Simulation summary

At the GFN1-xTB (tight binding) level, Ge2Sn (I-4m2) shows a volume of 27 Å³/atom.
According to r²SCAN, Ba3NbO8Ta (R3m) has a highest zone-centre vibration of the computed cell of 878.0 cm⁻¹.
At the GAM level, B1 magnesium telluride (at 0.5 GPa) shows a volume of 27 Å³/atom. When MgTe (P63mc) at ambient pressure is measured, the volume is 32.42 Å³/atom (diffraction).
According to HSE03, As2BGa (P3m1) (under biaxial strain of +1.2% in the (0001) plane) has a theoretical band gap of 0.6 eV.
At the N12 level, AsCs2Mg2Sb (P4mm) shows a formation energy of -0.4 eV/atom.
According to r²SCAN, B2Co2La (I4/mmm) has a resistivity times mean free path, ρλ (along c) of 12.11 10⁻¹⁶ Ω m².
According to vdW-DF-C09, Mg3Se2Te (I-4m2) (remark: without LO-TO splitting) has a highest zone-center phonon frequency of 312 cm-1.
According to r²SCAN, MgPd2Ti (Fm-3m) (remark: without LO-TO splitting) has a highest zone-center phonon frequency of 291 cm-1.
At the r2SCAN+SOC level, AgInSrZn2 (Imm2) shows a formation energy of -0.3 eV/atom.
According to PET-MAD-S 1.6 (machine-learned potential), C2Zr3 (P-3m1) (remark: without LO-TO splitting) has a highest zone-center phonon frequency of 572 cm-1.
At the HSE level, CuSi2Zr6 (P-62m) shows a formation energy of -0.5 eV/atom.
According to GGA-PBEsol, AuCo4Ni (P4/mmm) has a density of 11.70 g/cm³, a mean distance to the nearest neighbour of 2.431 Å, a lattice constant a of 2.582 Å, a lattice constant c of 10.46 Å and a mean distance from the Co site to its 12 nearest neighbours of 2.523 Å.
According to GGA-PBEsol, AlCdLiS3 (Cm) has a formation energy of -1.1 eV/atom.
At the mBEEF level, Ga2SbS4 (I4/m) (+2.4% biaxial strain in the (001) plane) (remark: doubtful: a missing or small moment may come from starting with too little spin, or none) shows a density of states within about 0.2 eV of the Fermi level of 0.701 states/eV per atom.
According to GGA-PBEsol, BaAs2B2O7 (R32) has a mean electron effective mass of 0.88 m_e.
According to GGA-PBEsol, AuPdZnZr (F-43m) has a lowest optical phonon at the zone centre (negative if imaginary) of 79.88 cm⁻¹.
At the MS-PBEl level, barium triselenide (Pc) (remark: doubtful: it relaxed to a cell whose proportions differ from the given one's by over 8%) shows a formation energy of -1.1 eV/atom.
According to RPA@r2SCAN, N3NbSiZr (P3m1) has a formation energy of -0.9 eV/atom.
According to PET-OMat-S (machine-learned potential), CrIrNiPt (Pmmm) has a lowest optical phonon at the zone centre (negative if imaginary) of 100.5 cm⁻¹.
At the GGA-PBEsol level, CuIrSi2Zn4 (P-6m2) shows a lowest optical phonon at the zone centre (negative if imaginary) of 64.29 cm⁻¹.
At the r²SCAN level, CNTiZr (R3m) (in the HfZrCN lattice) shows a density of states within about 0.2 eV of the Fermi level of 0.341 states/eV per atom, a mean Fermi velocity of 6.032 10⁵ m/s, a Drude plasma energy (mean over directions) of 5.626 eV, a Drude plasma energy (in the basal plane) of 5.710 eV, a Drude plasma energy (along c) of 5.455 eV and a resistivity times mean free path, ρλ (mean over directions) of 10.37 10⁻¹⁶ Ω m².
According to GGA-PBEsol, Be2SSe (I-42d) has a hole mass (harmonic mean over directions) of 0.531 m_e, a shear modulus (Hill average) of 59.56 GPa, a Young's modulus (Hill average) of 145.7 GPa, an elastic constant C11 of 144.3 GPa and an elastic constant C12 of 58.88 GPa.
At the r²SCAN level, L12 Pd3V (remark: doubtful) shows a density of states within about 0.2 eV of the Fermi level of 0.957 states/eV per atom and a spin polarisation near the Fermi level of 68.10 %.
According to CHGNet 0.3.0 (machine-learned potential), BaK2MoO8W (R3m) has a highest zone-centre vibration of the computed cell of 854.1 cm⁻¹.
At the r²SCAN level, InGaBSb3 (Cm) shows a formation energy of 0.1 eV/atom.
At the GGA-PBEsol level, Sc2PbZrO6 (R3) shows a static dielectric constant of 28.
According to r2SCAN+D3(BJ)-ATM, AgBaScTe3 (Cmcm) has a mean electron effective mass of 0.68 m_e.
According to GGA-PBEsol, ZnAlAsSe (R3m) has a volume of 23 Å³/atom.
At the PET-OMat-S (machine-learned potential) level, N6Ta2VZr3 (P-6m2) shows a formation energy of -1.4 eV/atom.
At the r²SCAN level, Pb5STe4 (R-3m) shows a formation energy of -0.5 eV/atom.
According to HSE, IrRuS6Sr (P312) has a volume of 19 Å³/atom.
According to r²SCAN, Ge3IrLa (I4mm) has a density of states within about 0.2 eV of the Fermi level of 0.275 states/eV per atom.